Calculated properties

DFT-r2SCAN predicts that half-Heusler LiAlGe has a formation energy per atom of -0.4 eV/atom. DFT-r2SCAN gives Li₂AcAlSe₃S [Cm] a density of 4.789 g/cc, a nearest-neighbor distance averaged over all atoms of 2.470 angstrom, a lattice parameter along the a axis of 7.917 angstrom, a cell length b of 9.795 angstrom, a c-axis lattice parameter of 6.207 angstrom and a conventional unit-cell parameter β of 129.3 deg. revTPSS gives La₂Rh₃Pt [R3̄m] an average volume per atom of 19 Å^3/atom. DFT (LDA) gives CaGa₂Sb₂O₇ [R32] (remark: doubtful) a directional harmonic mean hole mass ⟨1/m_h*⟩⁻¹ of 1.354 m0. MACE-MPA-0 (machine-learned potential) predicts that CaScCu2Ga2 [P-3m1] (remark: without LO-TO splitting) has a top zone-centre optical mode of 205 1/cm. When unstrained Ag3PS4 (Pmn21) is measured, the optical gap is 2.43 eV (at room temperature, by diffuse reflectance). evGW0@r2SCAN predicts that Ag₃PS₄ [Pmn2₁] (+1% equibiaxial strain in (100)) has a computed E_g^dir of 2.128 eV. r2SCAN-L gives HfAgZn [P6̄m2] an average volume per atom of 18 Å^3/atom. DFT-HSE06 gives Cu₂ZnSnS₄ [I4̄2m] (uniaxial strain ε = -1.5% along [100]) a computed band gap of 1.1 eV.